Crystal  Symmetry  System  Method  Remark  Result  experiment
Si3Ge3N8  Pm, #6  biaxially strained by -2.25% in the (001) plane  r2SCAN  -  average volume per atom 11.0 Å³ per atom  -
NbZrHf2O8  Pmm2, #25  biaxially strained by -0.75% in the (001) plane  PBE  -  unit-cell edge length a 3.565 Å; lattice parameter b 3.565 Å; cell parameter along the c axis 10.44 Å; crystal density 8.375 g/cm^3; mean NN distance 2.053 Å; shortest Nb–X distance (X in the first shell) 2.035 Å  -
FeSn2 (iron distannide)  Fmmm, #69  -  WC  -  net magnetization 0.00 μ_B/atom  -
AuAsP2O7  C2, #5  -  PBEsol  -  effective mass of electrons 1.46 m_0  -
Sc2YN3  I4/mmm, #139  -  r2SCAN  -  average volume per atom 12.6 Å³ per atom  -
V6BaO16  Amm2, #38  -  PBE+U  -  unit-cell edge length a 3.651 Å; lattice parameter b 10.05 Å; cell parameter along the c axis 14.92 Å  -
InCuSn  I4/mmm  -  PET-MAD-S 1.6 (machine-learned potential)  -  elastic tensor component C44 14.73 GPa; Hill-averaged Poisson ratio 0.362; longitudinal wave speed cL in a polycrystal 3.327 km/s; polycrystalline transverse sound velocity 1.548 km/s; θD from elastic constants 187.9 K  -
InGa2As2Sb  P3m1  +1.5% biaxial strain in the (0001) plane  PBEsol  -  unit-cell edge length a 4.281 Å; cell parameter along the c axis 10.26 Å; crystal density 5.363 g/cm^3; mean NN distance 2.555 Å; shortest As–X distance (X in the first shell) 2.461 Å; distance from As to its farthest first-shell neighbor 2.638 Å  -
GeBiSbSe4  R3m, #160  -  rVV10  without LO-TO splitting  highest optical phonon frequency at Γ 194 cm⁻¹  -
Na3SbS4 (sodium thioantimonate)  I-43m, #217  [001], [110] shear strain component = +4.5%  PBEsol  -  calculated band-gap energy 1.82 eV  -
Mo2WS4TeSe  -  two-dimensional crystal, under an in-plane biaxial strain of -1.5%  PBE  doubtful  ionization energy 5.05 eV  -
SnTaS2Te2  -  sheet  LDA  -  DOS near EF (about ±0.2 eV) 0.336 states/eV per atom  -
LiTaO3 (lithium tantalate)  P4/mbm, #127  -  PBE  -  total energy with respect to the R3c structure 87.79 meV per atom  -
VYO3  Imma, #74  uniaxial [010] strain of -2%  CHGNet 0.3.0 (machine-learned potential)  -  average volume per atom 11.8 Å³ per atom  unstrained VYO3 (Pnma): volume 11.14 Å³/atom (diffraction)
NiPdPt2Co2  C2/m, #12  external pressure of 6 GPa  PW91  -  calculated band-gap energy 0.00 eV  -
anatase titanium dioxide  -  -  HSEsol  -  calculated direct gap Eg,dir 3.947 eV  smallest direct gap 3.98 eV (anatase, experiment quoted from earlier work)